Simulation summary

- Fe$_{2}$ScGeC (Cmcm): DFT (r2SCAN) average volume per atom 13.1 Å^3/atom
- Nd2Zr3N3 (P21/c): DFT (r2SCAN) average volume per atom 17.4 Å^3/atom
- PtY$_{2}$Se$_{4}$ (P-1): r²SCAN+rVV10 average volume per atom 24.2 Å^3/atom
- GaSb3O6 (R3c): r²SCAN+rVV10 average volume per atom 19.1 Å^3/atom
- CaSnTa2O8 (C2/c), no spin: r²SCAN+rVV10 average volume per atom 12.1 Å^3/atom
- LiZr2S3 (P63/mmc): DFT (r2SCAN) average volume per atom 17.7 Å^3/atom
- GeMo$_{2}$O$_{7}$ (P2$_{1}$): r²SCAN+rVV10 average volume per atom 10.7 Å^3/atom
- sodium antimonate (Pm-3m): r²SCANh average volume per atom 11.7 Å^3/atom; vs measured: NaSbO3 (R-3): volume = 12.92 Å³/atom (diffraction)